Calculated properties

Q: What does PET-OMat-S (machine-learned potential) give for In2Al3P5 (R3m)?
A: The formation energy is -0.44 eV per atom.

Task: estimate the HSE06@PBE result for ordered W0.25Mo0.75S2 (P-6m2) ((0001) in-plane biaxial strain of +2%).
Answer: calculated VBM–CBM gap 1.12 eV

Q: What does PET-MAD-S 1.6+D3(BJ) (machine-learned potential) give for ordered MoSe1.25Te0.75 (P3m1)?
A: The K0 is 41 GPa.

Task: estimate the DFT (r2SCAN) result for NiWO4 (P2/c) (-3.6% uniaxial strain along [001]).
Answer: longest O bond length in the first coordination shell 2.128 angstrom and mean transverse normal strain 1.173 %

Task: estimate the DFT (LDA) result for intermetallic Ca3In (Fm-3m).
Answer: formation energy -0.28 eV per atom

Q: What does vdW-DF-C09 give for ordered YMg1.5Cd2.5 (Amm2)?
A: The formation energy is -0.08 eV per atom.

Q: What does HSE06@PBE give for a free-standing 2D crystal of WO2 (tungsten oxide)?
A: The valence band maximum below the vacuum level is 6.71 eV.

Q: What does DFT-PBEsol give for Cr3Hf2ZrN6 (chromium hafnium zirconium nitride) (Amm2) (at a pressure of 8 GPa)?
A: The net magnetic moment μ is 0.62 μB/atom.

Task: estimate the r²SCAN+rVV10 result for Ca2ScNbO6 (calcium scandium niobium oxide) (P4/mmm) (remark: doubtful: it includes the strain energy of another functional's geometry).
Answer: formation energy -3.27 eV per atom

Q: What does MACE-MPA-0 (machine-learned potential) give for Ge1 Pd1 Ru1 Si1 (P4mm)?
A: The volume per atom is 14.5 A^3/atom.

Task: estimate the PBE+D4 result for Ga5 In2 P2 Sb5 (Cm).
Answer: volume per atom 27.7 A^3/atom

Q: What does GW (G0W0 from PBE) give for hexagonal diamond Si ([1-100] axis strained uniaxially by +1.2%)?
A: The calculated VBM–CBM gap is 0.83 eV.
Experiment gives unstrained Si (4-layer polytype, P63/mmc) a band gap of 1.2 eV (optical transmission).

Q: What does rigid-ion Morse (force field) give for Ba2SrTi3O9 (barium strontium titanium oxide) (Amm2) ((001) in-plane biaxial strain of -1%) (remark: doubtful)?
A: The volume per atom is 12.4 A^3/atom.

Task: estimate the DFT (r2SCAN) result for WMoO5 (tungsten molybdenum oxide) (Amm2) ((001) in-plane biaxial strain of +1.2%).
Answer: unit-cell edge length a 3.835 angstrom, cell parameter along the b axis 3.781 angstrom, cell length c 12.95 angstrom, crystallographic density Dx 6.364 g cm⁻³, mean distance to the closest neighbouring atom 1.908 angstrom and shortest O–X distance (X in the first shell) 1.832 angstrom

Task: estimate the HSE06@PBE result for ordered Cs0.6K0.4Cl (P4/mmm) (at the lattice parameters of Cs3Rb2Cl5).
Answer: calculated VBM–CBM gap 5.97 eV

Task: estimate the SevenNet-l3i5 (machine-learned potential) result for Y3GaAl4O12 (yttrium gallium aluminum oxide) (R3).
Answer: volume per atom 10.3 A^3/atom

Q: What does PBE+D3(BJ) give for S2 Te2 Ti1 W1 (P3m1)?
A: The crystallographic density Dx is 7.213 g cm⁻³, the mean distance to the closest neighbouring atom is 2.526 angstrom, the unit-cell edge length a is 3.381 angstrom, the cell length c is 12.81 angstrom and the ⟨dNN⟩ (Ti site, 3-fold coordination) is 2.387 angstrom.

Task: estimate the PBE+U result for Ca2FeTl2O6 (Cmce).
Answer: largest atomic spin magnetic moment 4.170 μB

Q: What does DFT (LDA) give for Al4 C2 Ge1 (R3m) (at a pressure of 4 GPa)?
A: The calculated VBM–CBM gap is 0.00 eV.

Task: estimate the GFN1-xTB (tight binding) result for ω-Ti.
Answer: elastic tensor component C44 21.52 GPa, Hill-averaged Poisson ratio 0.369, polycrystalline P-wave velocity 6.778 km/s, shear sound speed (polycrystalline) 3.090 km/s and Debye temperature from elastic constants 394.1 K
When Ti (P6/mmm) is measured, the C44 is 70.5 GPa (300 K, measured polycrystal stiffness). When Ti (P63/mmc) is measured, the Poisson's ratio is 0.32 (298 K), the longitudinal speed of sound is 6100 m/s (298 K), the transverse speed of sound is 3.12 km/s (at room temperature) and the Debye temperature is 430 K (approximate value).

Task: estimate the DFT-PBE result for intermetallic NbAg (Pm-3m).
Answer: density of states N(E) averaged over approximately EF ± 0.2 eV 0.870 states/eV per atom and ⟨vF⟩ 3.482 10⁵ m/s

Q: What does DFT (r2SCAN) give for intermetallic Ti2Ni (Fd-3m) ([001] axis strained uniaxially by +2.4%)?
A: The density of states N(E) averaged over approximately EF ± 0.4 eV is 1.309 states/eV per atom.

Task: estimate the DFT-PBEsol result for ordered Sn0.75Ge0.25O2 (P2) (remark: doubtful).
Answer: directionally averaged hole effective mass (harmonic mean) 2.436 m_0

Task: estimate the PET-OMat-S (machine-learned potential) result for delta-WC.
Answer: lowest optical-branch frequency at the BZ center (negative for an imaginary mode) 566.0 cm-1